DFT results

- In3PAs2 (No. 164): HSE06 volume per atom 22 A^3/atom
- Ag2In2GaSn3 (No. 21), +2% biaxial strain in the (100) plane: r2SCAN (remark: doubtful: the k-mesh, or the interpolation on it, may be too coarse) out-of-plane strain normal to (100) -1.960 %
- Ba4Mg3Al (No. 123): r2SCAN B_0 18 GPa
- AgAlSTe (No. 1), P1 order with 58% unlike pairs: r2SCAN formation energy -0.6 eV atom⁻¹
- C8H5ClAs4 (No. 2): r2SCAN+D4 effective mass of electrons 1.84 m0
- IrCuZnGa (I-4m2): PET-MAD-S 1.6 (machine-learned potential) formation energy -0.3 eV atom⁻¹
- Zr2MgN (No. 63): N12 density of states N(E) averaged over approximately E_F ± 0.2 eV 0.521 states/eV per atom
- Ga4Al3N4As3 (No. 160): r2SCAN density of states N(E) averaged over approximately E_F ± 0.4 eV 0.075 states/eV per atom
- Sr2MnGe2OS6 (No. 113), spins alternating (100) planes: r2SCAN+rVV10 maximum site-projected spin moment 4.306 μB, energy relative to the FM-initialized state -13.70 meV per Mn atom
- rhombohedral Lu6MoO12 (No. 148), -3% uniaxial strain along [0001]: HSE06 calculated energy gap 3.3 eV
- LiBGeO4 (No. 82), +1% biaxial strain in the (110) plane, other dimensions held: GW (G₀W₀@PBE) calculated E_g^dir 7.735 eV
- Mn7Co (No. 166): PBEsol calculated density 8.488 g/cm3, average nearest-neighbour interatomic distance 2.403 Å, unit-cell parameter a 3.944 Å, lattice parameter c 19.32 Å, mean distance between the manganese site and the 8 closest atoms 2.415 Å
- VTi2Si3C6 (No. 156): PBEsol volume per atom 11 A^3/atom
- ZnBr2 (No. 164): BEEF-vdW volume per atom 28 A^3/atom [observed: ZnBr2 (I41/acd): volume = 29.42 Å³/atom (diffraction)]
- In3GaP3Sb (No. 8), -3% uniaxial strain along [010]: r2SCAN calculated energy gap 0.0 eV
- Ti2IrSi2 (No. 127): optB88-vdW volume per atom 15 A^3/atom
- Ga2AsPO6 (No. 160): r2SCAN effective mass of electrons 0.40 m0
- Zn2SnGeAs4 (Fmm2): HSE06 calculated energy gap 0.4 eV
- AlAsO4 (C2221): LDA direction-averaged hole mass m_h (harmonic mean) 2.551 m0
- Ca2SnSe4 (No. 65): mBJ effective mass of electrons 0.30 m0
- LaCu2BiO2Se2 (No. 35): r2SCAN direction-averaged hole mass m_h (harmonic mean) 1.375 m0, median optical excitation energy 4.871 eV
- RbK2P (No. 123), P4/mmm order with 33% unlike pairs: r2SCAN density of states N(E) averaged over approximately E_F ± 0.4 eV 0.689 states/eV per atom, energy relative to the Fm-3m ordering 321.4 meV/atom
- TaMo3Se8 (No. 187), +1.6% biaxial strain in the (0001) plane: LDA+SOC density of states N(E) averaged over approximately E_F ± 0.4 eV 0.202 states/eV per atom
- Ru6Zn5P (Immm): SG4 (remark: doubtful: it includes the strain energy of another functional's geometry) formation energy 0.0 eV atom⁻¹
- Bi2WO6 (C2/m), -3% uniaxial strain along [010]: PBEsol volume per atom 14 A^3/atom [observed: unstrained Bi2WO6 (C2/m): volume = 14.40 Å³/atom (diffraction)]
- Rb5CuBiAs (No. 160): HSE06 formation energy -0.3 eV atom⁻¹
- Ru2NiSn (No. 123): LDA calculated energy gap 0.0 eV
- high-pressure clinoenstatite (MgSiO3) (C2/c), +3.6% shear strain between [001] and [010]: SCAN0 calculated energy gap 7.8 eV [observed: unstrained MgSiO3 (enstatite, Pbca): band gap = 8.8 eV (300 K, normal-incidence specular reflectance)]
- ZrMoN2 (No. 123): MACE-MPA-0 (machine-learned potential) elastic stiffness constant C44 57.44 GPa, isotropic Poisson ratio (VRH) 0.354, longitudinal wave velocity of the polycrystalline aggregate 7.154 km/s, transverse elastic wave velocity in the polycrystal 3.399 km/s, Debye temperature Θ_D from the average sound velocity 507.2 K
- CsPo (No. 194): PBEsol (remark: doubtful) relative energy vs. the Pbam polymorph 1.230 meV/atom
- In3GaPAs3 (P3m1), -0.75% biaxial strain in the (0001) plane: r2SCAN calculated E_g^dir 0.230 eV
- Fe3Co4Si (No. 139): PBEsol (remark: without LO-TO splitting) highest-frequency Γ mode without LO–TO splitting 352 cm⁻¹